First-principles data

rubidium lithium oxide RbLiO2 (space group P6_3/mmc, hexagonal) by hybrid DFT (HSE06) => calculated band gap 3.12 eV
barium cyanamide (space group R-3m, rhombohedral), +1% (0001) biaxial strain by LC-ωPBE => calculated band gap 9.10 eV
Ca4CoCuAg2N2 (space group I4/mmm, tetragonal) by DFT (LDA) => calculated band gap 0.00 eV
thallium copper indium chloride TlCu2InCl6 (space group R-3, rhombohedral) by GW (G₀W₀@HSE06) => calculated band gap 3.52 eV
SrCuGa (space group P4/nmm) by HISS => calculated band gap 0.00 eV
Sn2S3Te (space group P-3m1, trigonal), -0.5% (0001) biaxial strain by HSE06+D3(BJ) => calculated band gap 1.03 eV
potassium calcium bismuth arsenide K2Ca2BiAs (space group P4mm, tetragonal), +1.5% (001) biaxial strain by DFT-PBEsol => calculated band gap 1.04 eV
silver zinc oxide Ag2ZnO2 (space group Ibam, orthorhombic) by optB86b-vdW+U => calculated band gap 0.57 eV
In3GaAs2NSb (space group Cm, monoclinic) by DFT (r2SCAN) => calculated band gap 0.00 eV
Cr3Si-type Ti3Pt, -2% (111) biaxial strain by MS-B86bl => calculated band gap 0.00 eV [observed: unstrained Ti3Pt (Pm-3n): band gap = 0 eV (a metal, no gap)]
Li2GeMoN4 (space group I-4) by GLLB-SC => calculated band gap 3.04 eV
sodium lithium magnesium selenide NaLiMgSe2 (space group I-4m2, tetragonal) by SCAN0 => calculated band gap 3.87 eV
calcium platinum selenide CaPtSe6 (space group P-1, triclinic) by hybrid DFT (HSE06) => calculated band gap 0.92 eV
γ-gallium selenide by r2SCAN+D3(BJ) => calculated band gap 1.43 eV [observed: band gap = 2.1 eV (Photoluminescence)]
indium gallium aluminum phosphide In2GaAlP4 (space group Pm, monoclinic), -1% strain applied along the [010] axis by DD-PBE0 => calculated band gap 1.63 eV [observed: unstrained Al0.25Ga0.25In0.5P (alloy, F-43m): band gap = 2.25 eV (disordered alloy, at direct-indirect crossover composition)]
strontium calcium iron silicide Sr2CaFe3Si6 (space group C2/m, monoclinic) by optB86b-vdW => calculated band gap 0.00 eV
Pt-Pd-Ni compound PtPdNi4 (space group F-43m, cubic), same cell size and shape as MnPdNi4 by hybrid DFT (HSE06) => calculated band gap 0.00 eV
YHBr2 (space group P6_3/mmc, hexagonal) by CAM-B3LYP => calculated band gap 7.55 eV
ScZnRhO4 (space group Imma), +1.5% biaxial strain in the (100) plane by GW (G₀W₀@PBE) => calculated band gap 1.75 eV
barium calcium gallium oxide BaCaGa4O8 (space group Imm2, orthorhombic), at p = 5 GPa by hybrid DFT (HSE06) => calculated band gap 5.06 eV
CdSiPAs (space group I2_12_12_1, orthorhombic), same cell size and shape as MgSiPAs by r2SCAN+D3(BJ) => calculated band gap 1.29 eV
layered perovskite K2SrTa2O7, at p = 3 GPa by DSH => calculated band gap 5.11 eV [observed: K2SrTa2O7 (I4/mmm) at ambient pressure: band gap = 3.8 eV (powder, diffuse reflectance)]
zincblende cadmium selenide, +1.5% strain applied along the [111] axis by DFT-PBEsol => calculated band gap 0.40 eV [observed: unstrained CdSe (sphalerite, F-43m): band gap = 1.7 eV (300 K, direct)]
Pt2P3N (space group P2_1, monoclinic) by hybrid DFT (HSE06) => calculated band gap 0.71 eV
LiCaCO3F (space group P-6m2) by evGW0@r2SCAN => calculated band gap 7.02 eV
Li2Ta2SeS3 (space group P3m1, trigonal), +1.5% strain applied along the [1-100] axis by hybrid DFT (HSE06) => calculated band gap 1.09 eV
δ-Al3Ni2, -3% uniaxial deformation along [11-20], cell otherwise fixed by hybrid DFT (HSE06) => calculated band gap 0.00 eV
In3SbSe2 (space group I4/mmm, tetragonal), +2.4% strain applied along the [110] axis by hybrid DFT (HSE06) => calculated band gap 0.00 eV
Cs2SiCl6 (space group Fm-3m, cubic) by CAM-B3LYP => calculated band gap 7.89 eV
barium carbide (space group C2/c, monoclinic) by evGW0@r2SCAN => calculated band gap 4.14 eV
SnGeO4 (space group I-4m2, tetragonal), at p = 10 GPa by DSH => calculated band gap 5.02 eV
nitrogen (space group P6_3/mmc, hexagonal), at p = 1.5 GPa by HSE06+D3 => calculated band gap 8.71 eV [observed: N2 (Pa-3): optical gap = 8.5 eV (film, 6 K, VUV absorption)]